Simulation summary

Compound; Symmetry; System; measured; Theory; Remark; Atomic volume [Å^3/atom]
InGa5NPBi4; No. 25; -; -; LDA; -; 25
Ga5PBi3Sb; R3m; -; -; r2SCAN+SOC; -; 29
LaNi2Ga2; I4/mmm; -; -; r2SCAN+rVV10; -; 17
VBiO5; C2/c; -; -; r²SCAN; -; 16
AgSbAsF12; P1; -; -; BEEF-vdW; -; 15
CrMoV2; No. 216; -; -; HSE; -; 13
Pt2Fe; No. 71; -; -; GGA-PBEsol; -; 14
Ce2N2Se; No. 164; -; -; PBEsol+SOC; -; 18
MoAu2; Fd-3m; -; -; GGA-PBEsol; -; 17
B2S3; No. 36; uniaxial strain ε = +0.5% along [100]; unstrained B2S3 (P21/c): volume 20.04 Å³/atom (diffraction); r²SCAN; -; 14
CoMo2; No. 140; -; -; rVV10; -; 14
GeSi7; Pmm2; +2% uniaxial strain along [001]; -; Tersoff (force field); -; 20
CdZnZrSc; No. 139; -; -; r²SCAN; -; 20
Al3PAsSb; No. 8; external pressure of 1.5 GPa; -; GGA-PBEsol; -; 23
Cr2Se3S; No. 8; -; -; rVV10; doubtful; 19
Zr2CO; No. 166; external pressure of 6 GPa; -; MS0; -; 12
MgScIrSi; F-43m; -; -; GGA-PBEsol; -; 15
ZnSe; Fm-3m; -; ZnSe (F-43m): volume 22.55 Å³/atom (diffraction); TM; -; 18
InGaAlP3; C2221; -; -; r²SCAN; -; 22
PtMnTiHf; No. 99; -; -; PET-OMat-S (machine-learned potential); -; 16
CuHg2AlTe4; I-42m; -; -; r²SCAN; -; 31
MgRbCl3; No. 221; +0.5% equibiaxial strain in (110); unstrained MgRbCl3 (P63/mmc): volume 25.54 Å³/atom (diffraction); PBEsol+D3; -; 24
BeSe; No. 136; -; -; PET-MAD-S 1.6 (machine-learned potential); -; 18
K2PbSb2; Ibam; -; -; HSE; -; 42